C15 YFe2 by PBE → total magnetic moment per atom 1.05 μB/atom [experiment: net moment = 0.967 μB/atom (at 4.2 K)]
Cd1 F6 Hg2 Sn1 (Pnnm, #58) by r2SCAN → total magnetic moment per atom 0.00 μB/atom
H3 Pd4 (R-3m, #166) by PBEsol → total magnetic moment per atom 0.00 μB/atom
Pb2HgS2I2 (C2/m) by r2SCAN+rVV10 → total magnetic moment per atom 0.00 μB/atom
SiP3 (Im-3) by r2SCAN → total magnetic moment per atom 0.00 μB/atom
Sc1 Si2 Y2 (P4/mbm, #127) by r2SCAN → total magnetic moment per atom 0.12 μB/atom
As2 Rh1 Ru1 (Pmn21, #31) by r2SCAN → total magnetic moment per atom 0.00 μB/atom
Ba2 Bi1 Sb2 (Immm, #71) by r2SCAN+rVV10 → total magnetic moment per atom 0.00 μB/atom
K2ZnSiO4 (I-4) by r2SCAN → total magnetic moment per atom 0.00 μB/atom
AuTe2Cl (Cmcm) by r2SCAN+rVV10 → total magnetic moment per atom 0.00 μB/atom
Cu3 Ta1 Te4 (P-43m, #215) by r2SCAN → total magnetic moment per atom 0.00 μB/atom
Al1 Sb1 Te1 Zn1 (Cm, #8) by r2SCAN → total magnetic moment per atom 0.00 μB/atom